| compound | symmetry | system | method | remark | result | measured |
|---|---|---|---|---|---|---|
| layered perovskite Ca$_2$Nb$_2$O$_7$ | P2$_1$ | at T = 300 K | DFT (r2SCAN) | - | lattice thermal conductivity 2.4 W/(m K); isotopically pure lattice thermal conductivity 2.4 W/(m K); lattice thermal conductivity in 100 nm grains 2.0 W/(m K); lattice thermal diffusivity 0.95 mm²/s; isochoric heat capacity 2.52 MJ/(m³ K); heat capacity weighted anharmonic linewidth percent of frequency 2.9 | - |
| Sr3AlN3 | P63/m | at 600 K | DFT (r2SCAN) | - | cubic forces at classical thermal displacements percent of harmonic 24; four phonon percent of heat carrying phonons scattering 11; tunnelling percent of conductivity 12 | - |
| BeCdSi2P4 | I-4 | - | DFT (r2SCAN) | signs depend on the cell's orientation | piezoelectric strain coefficient (d14) 0.7 pC/N; piezoelectric strain coefficient (d15) -0.4 pC/N; piezoelectric strain coefficient (d31) 0.2 pC/N; piezoelectric strain coefficient (d36) 1.3 pC/N | - |
| SrMgNiF$_6$ | P$\bar{3}$1c | at T = 300 K | r2SCAN+U | - | lattice thermal conductivity 4.5 W/(m K); isotopically pure lattice thermal conductivity 4.5 W/(m K); lattice thermal conductivity in 100 nm grains 3.4 W/(m K); lattice thermal diffusivity 1.7 mm²/s; isochoric heat capacity 2.56 MJ/(m³ K); heat capacity weighted anharmonic linewidth percent of frequency 2.4 | - |
| CaSnIrO$_6$ | P$\bar{3}$1c | at T = 600 K | DFT (r2SCAN) | - | median speed (heat carriers along the best direction) 2.1 km/s; median lifetime (heat carriers along the best direction) 5.5 ps | - |
| KPO3NH3 | P21/c | electrons | HSE06 + SOC | - | Seebeck coefficient at 600 K (doping 1e+18 per cm³) -508 μV/K; Seebeck coefficient at 600 K (doping 1e+19 per cm³) -312 μV/K; Seebeck coefficient at 600 K (doping 1e+20 per cm³) -135 μV/K | - |
| triclinic CaGe$_2$O$_5$ | - | at T = 300 K | DFT (r2SCAN) | - | frequency below which heat is carried (50%) 79 cm-1; frequency below which heat is carried (90%) 233 cm-1 | - |
| Ag$_2$Mo$_3$Te$_3$O$_{16}$ | C2 | - | DFT (r2SCAN) | has imaginary modes | electronic permittivity 4.81; refractive index 2.19; birefringence 0.126; reflectance below the gap 0.139; electronic polarisability 45.7 Å³ per formula unit; highest polar longitudinal frequency 950 cm-1 | - |
| Cu2AlBS4 | I-4 | holes | HSE06 + SOC | - | Seebeck coefficient at 600 K (doping 1e+18 per cm³) 740 μV/K; Seebeck coefficient at 600 K (doping 1e+19 per cm³) 542 μV/K; Seebeck coefficient at 600 K (doping 1e+20 per cm³) 349 μV/K; Seebeck coefficient at 600 K (doping 1e+21 per cm³) 178 μV/K | - |
| InAlO$_3$ | Pnma | - | DFT (r2SCAN) | - | formation energy -2.53 eV per atom | - |
| Pb8MnSi6O21 | R-3c | at 300 K | r2SCAN+U | - | lattice thermal conductivity (a) 0.60 W/(m K); lattice thermal conductivity (b) 0.60 W/(m K); lattice thermal conductivity (c) 0.96 W/(m K) | - |
| BaSr$_2$Sb$_2$ | P$\bar{3}$m1 | electrons | r2SCAN + SOC | - | Seebeck coefficient at 600 K (doping 1e+18 per cm³) -636 μV/K; Seebeck coefficient at 600 K (doping 1e+19 per cm³) -438 μV/K; Seebeck coefficient at 600 K (doping 1e+20 per cm³) -247 μV/K; Seebeck coefficient at 600 K (doping 1e+21 per cm³) -95 μV/K | - |
| LiFeSiO$_4$ | Pc | - | r2SCAN+U and HSE06 | - | electronic permittivity 2.98; ionic permittivity 3.04; refractive index 1.73; birefringence 0.180; reflectance below the gap 0.071; electronic polarisability 7.87 Å³ per formula unit | - |
| BaCaTi$_2$N$_4$ | P4mm | - | DFT (r2SCAN) | - | powder d 18.0 pm/V; largest d with pump and harmonic polarised alike 22.9 pm/V; Miller ratio 0.062 pm/V | - |
| vacancy-ordered double perovskite Cs2TcCl6 | Fm-3m | - | r2SCAN+rVV10 | without LO-TO splitting | highest zone-center phonon 327 cm⁻¹ | - |
| Ag$_2$ZrTe$_3$ | C2/m | holes | r2SCAN + SOC | The undoped crystal's own electrons and holes change the coefficient by 10 μV/K or more up to 10¹⁹ per cm³ at 600 K and up to 10²⁰ at 900 K, and the second set's often at heavier doping and lower temperature too. Those values hang on the gap, and on giving electrons and holes the same relaxation time. r2SCAN usually makes a gap too narrow. HSE06 gives these bands a gap of 0.77 eV | Seebeck coefficient at 300 K (doping 1e+18 per cm³) 490 μV/K; Seebeck coefficient at 300 K (doping 1e+19 per cm³) 297 μV/K; Seebeck coefficient at 300 K (doping 1e+20 per cm³) 128 μV/K; Seebeck coefficient at 300 K (doping 1e+21 per cm³) 52 μV/K | - |
| SrCuAs | P6$_3$/mmc | at T = 600 K | DFT (r2SCAN) | - | lattice thermal conductivity within one 100 nm grain (a) 2.3 W/(m K); lattice thermal conductivity within one 100 nm grain (b) 2.3 W/(m K); lattice thermal conductivity within one 100 nm grain (c) 1.6 W/(m K) | - |
| AgPdF$_4$ | C2/m | - | DFT (r2SCAN) | - | computed least direct gap 0.46 eV | - |
| BaIn$_2$As$_2$ | P2/m | - | r2SCAN + SOC | The undoped crystal's own electrons and holes change the coefficient by 10 μV/K or more up to 10¹⁸ per cm³ at 600 K and up to 10¹⁹ at 900 K, and the second set's often at heavier doping and lower temperature too. Those values hang on the gap, and on giving electrons and holes the same relaxation time. r2SCAN usually makes a gap too narrow. HSE06 gives these bands a gap of 0.67 eV | undoped conductivity over relaxation time (best conducting, 300 K) 0.00010 ×10¹⁸ per Ω m s; undoped conductivity over relaxation time (best conducting, 600 K) 0.032 ×10¹⁸ per Ω m s; undoped conductivity over relaxation time (best conducting, 900 K) 0.26 ×10¹⁸ per Ω m s; undoped conductivity over relaxation time (second, 300 K) 7.6e-05 ×10¹⁸ per Ω m s; undoped conductivity over relaxation time (second, 600 K) 0.027 ×10¹⁸ per Ω m s; undoped conductivity over relaxation time (second, 900 K) 0.24 ×10¹⁸ per Ω m s | - |
| C$_7$H$_3$N$_2$NaO$_6$ | P3$_1$21 | - | r2SCAN and r2SCAN+rVV10 | - | refractive indices for light polarised (across c) 1.664; refractive indices for light polarised (along c) 1.692 | - |
| Sr$_8$P$_5$F | I$\bar{4}$ | - | r2SCAN + SOC | - | undoped conductivity over relaxation time (900 K) 0.0012 ×10¹⁸ per Ω m s | - |
| monoclinic NbTe$_2$ | C2/m | - | PBEsol + SOC | - | superconducting temperature at other mu star (0.10) 0.18 K; superconducting temperature at other mu star (0.16) 0.00 K | - |
| L21 Ni$_2$ZrSn | - | - | DFT (r2SCAN) | - | electron phonon coupling lambda 0.75; three lowest branches share of lambda 72 %; superconducting temperature 2.8 K; superconducting temperature anisotropic 2.9 K; superconducting temperature by McMillan's formula 3.1 K; superconducting temperature by Allen and Dynes formula 3.2 K | - |
| Ba$_3$Y$_2$WO$_9$ | P$\bar{3}$m1 | electrons | r2SCAN + SOC | - | highest power factor over relaxation time (300 K) 24 ×10¹⁰ W/(m K² s); highest power factor over relaxation time (600 K) 36 ×10¹⁰ W/(m K² s); highest power factor over relaxation time (900 K) 39 ×10¹⁰ W/(m K² s) | - |
| In3GaO6 | Cmc21 | holes | r2SCAN + SOC | The undoped crystal's own electrons and holes change the coefficient by 10 μV/K or more up to 10¹⁸ per cm³ at 900 K, and the second set's often at heavier doping and lower temperature too. Those values hang on the gap, and on giving electrons and holes the same relaxation time. r2SCAN usually makes a gap too narrow. HSE06 gives these bands a gap of 2.24 eV | Seebeck coefficient at 900 K (doping 1e+18 per cm³) 756 μV/K; Seebeck coefficient at 900 K (doping 1e+19 per cm³) 568 μV/K; Seebeck coefficient at 900 K (doping 1e+20 per cm³) 370 μV/K; Seebeck coefficient at 900 K (doping 1e+21 per cm³) 171 μV/K | - |
| TlCu(SO$_4$)(OH) | P2$_1$/m | - | r2SCAN+rVV10 | - | volume 12.5 Å³ per atom | volume = 12.96 Å³/atom (diffraction) |
| orthorhombic ZnB₄O₇ (zinc tetraborate) | Cmcm | T = 300 K | DFT (r2SCAN) | - | lattice thermal conductivity (a) 21 W/(m K); lattice thermal conductivity (b) 25 W/(m K); lattice thermal conductivity (c) 25 W/(m K) | - |
| LaYZr$_2$O$_7$ | Imma | - | hybrid DFT (HSE06) | - | electronic permittivity 4.14; refractive index 2.03; birefringence 0.001; reflectance below the gap 0.116; electronic polarisability 18.5 Å³ per formula unit | - |
| Al$_2$O$_3$ | C2/m | electrons | HSE06 + SOC | - | Seebeck coefficient at 600 K (doping 1e+18 per cm³) -473 μV/K; Seebeck coefficient at 600 K (doping 1e+19 per cm³) -278 μV/K; Seebeck coefficient at 600 K (doping 1e+20 per cm³) -110 μV/K | - |
| YCu$_4$In | F$\bar{4}$3m | electrons | HSE06 + SOC | - | Seebeck coefficient at 900 K (doping 1e+18 per cm³) 18 μV/K; Seebeck coefficient at 900 K (doping 1e+19 per cm³) 12 μV/K; Seebeck coefficient at 900 K (doping 1e+20 per cm³) -40 μV/K | - |
| Ba2Pt3O8 | R-3m | - | DFT (r2SCAN) | - | mean on site force constant (Ba) 124 N/m; mean on site force constant (Pt) 616 N/m; mean on site force constant (O) 220 N/m | - |
| zinc-blende InAs | - | holes | r2SCAN + SOC | The undoped crystal's own electrons and holes change the coefficient by 10 μV/K or more up to 10¹⁹ per cm³ at 300 K, up to 10¹⁹ at 600 K and up to 10²⁰ at 900 K, and the second set's often at heavier doping and lower temperature too. Those values, of which some even have their sign reversed, hang on the gap, and on giving electrons and holes the same relaxation time. r2SCAN usually makes a gap too narrow. HSE06 gives these bands a gap of 0.32 eV | Seebeck coefficient at 900 K (doping 1e+18 per cm³) -58 μV/K; Seebeck coefficient at 900 K (doping 1e+19 per cm³) 93 μV/K; Seebeck coefficient at 900 K (doping 1e+20 per cm³) 236 μV/K; Seebeck coefficient at 900 K (doping 1e+21 per cm³) 111 μV/K | - |